Computed values

B8 BaO, (10-10) in-plane biaxial strain of -2% | r²SCAN (remark: without LO-TO splitting) | highest Γ-point phonon frequency: 445 cm^-1; vs measured: unstrained BaO (Fm-3m): highest zone-centre phonon 146 cm⁻¹ (infrared TO mode)
BaMg2N2 (P-3m1), at 3 GPa | PBEsol (remark: without LO-TO splitting) | highest Γ-point phonon frequency: 491 cm^-1
PbTa2O6 (P4/mmm) | SOGGA (remark: without LO-TO splitting) | highest Γ-point phonon frequency: 884 cm^-1
SrTiSb (I4/mmm), (110) in-plane biaxial strain of -0.5% | r²SCAN (remark: without LO-TO splitting) | highest Γ-point phonon frequency: 220 cm^-1
ordered Hf0.5Zr0.5Br4 (P2) | HSE06+D3 (remark: without LO-TO splitting) | highest Γ-point phonon frequency: 285 cm^-1
LaAgPb (P6_3mc) | PET-OMAD-S (machine-learned potential) (remark: without LO-TO splitting) | highest Γ-point phonon frequency: 131 cm^-1
CsRb2K2H5 (C2/m) | SevenNet-l3i5 (machine-learned potential) (remark: without LO-TO splitting) | highest Γ-point phonon frequency: 685 cm^-1
ordered Ga0.8Al0.2As0.6Sb0.4 (R3m) | GAM (remark: without LO-TO splitting) | highest Γ-point phonon frequency: 330 cm^-1